We ran PET-MAD-S 1.6 (machine-learned potential) on Sb2SeTe2 (space group P21/m) and found that its bulk modulus is 19 GPa. When Sb2SeTe2 (R-3m) is measured, the bulk modulus is 44 GPa (powder, high-pressure X-ray diffraction).
When ordered In0.5Ga0.5P0.5As0.5 (space group Pm) is calculated with PET-OMat-S (machine-learned potential), the volume is 25 Å³/atom.
When Pt3Au (space group Pm-3m) is calculated with DFT (PBEsol), the density is 20.85 g/cm³, the mean distance to the nearest neighbour is 2.803 Å, the lattice constant a is 3.964 Å, the mean distance from Pt to its 12 nearest neighbours is 2.803 Å and the mean distance from Au to its 12 nearest neighbours is 2.803 Å.
We ran DFT (PBEsol) on a neutral Cu vacancy in KCu4S3 (space group P4/mmm) (32-site supercell) (remark: doubtful) and found that its density of states within about 0.4 eV of the Fermi level is 0.478 states/eV per atom.
When a Cl substitutional on N (site 3 of 4) in Ta2ZrN3 (space group P-6m2) (x_Cl = 16.7%) is calculated with SCAN, the density of states within about 0.4 eV of the Fermi level is 0.535 states/eV per atom.
We ran HSE06 hybrid DFT on the (11-20) facet of AlN (9.3 Å thick film) and found that its theoretical smallest direct gap is 4.229 eV. Experiment gives bulk AlN (wurtzite, P63mc) a band gap of 6.2 eV (298 K).
When an As substitutional on Sn in ζ′-Au5Sn (1 in every 4 substituted) is calculated with PBE+D3(BJ) (remark: doubtful: it includes the strain energy of another functional's geometry), the substitution energy is 0.7 eV.
We ran HSEsol on a neutral Br vacancy in tetragonal BiOBr (space group P4/nmm) (24-atom cell) (remark: doubtful) and found that its net spin moment of the cell is 0.250 μB and its largest spin moment on one atom is 0.007 μB.
We ran BLYP on CaLa5 (space group C2/m) and found that its density of states within about 0.2 eV of the Fermi level is 1.713 states/eV per atom.
We ran DFT (PBEsol) on the (001) surface of Mg2ZnO3 (space group Immm) (17.9 Å film) and found that its theoretical band gap is 1.5 eV.
We ran DFT (PBE) on ZrN (space group P63/mmc) and found that its theoretical band gap is 0.0 eV. As measured, ZrN (phase not stated) has a band gap of 0 eV (metallic, no gap).
We ran DFT-LDA on MgPb (space group R-3m) and found that its density of states at the Fermi level is 0.300 states/eV per atom and its mean Fermi velocity is 12.44 10⁵ m/s.
When a Sc substitutional on Mo in ordered W0.5Mo0.5SSe (space group P3m1) (1 in every 4 substituted) is calculated with PBE+D3(BJ) (remark: doubtful: the moment doesn't fit the electron count, so bands are partly filled on this k-mesh), the net spin moment of the cell is 2.064 μB and the largest spin moment on one atom is 0.393 μB.
When MgCu (space group P4mm) is calculated with DFT (PBEsol), the density of states within about 0.4 eV of the Fermi level is 0.313 states/eV per atom.
We ran DFT (PBE) on SiGe2C2 (space group Cm) (remark: doubtful: the cell and its end members may not have kept one structure) and found that its energy of mixing from Si3C2 and Ge3C2 in the Cm structure is 97.64 meV/atom.
When the (11-20) facet of ordered Cd0.5Hg0.5Se0.5Te0.5 (space group R3m) (8.9 Å thick film) is calculated with DFT (PBEsol), the mean distance to the nearest neighbour is 2.645 Å, the distance between the film's outermost nuclei is 7.466 Å and the shortest distance between two atoms is 2.592 Å.